Simulation summary

[DFT (LDA)] HfSiO4 in Cmmm, #65: volume per atom = 10.0 Å³ per atom [observed: HfSiO4 (I41/amd): volume 10.73 Å³/atom (diffraction)]
[DFT-PBE] MnPbO3 in P6_3/mmc, #194: volume per atom = 13.1 Å³ per atom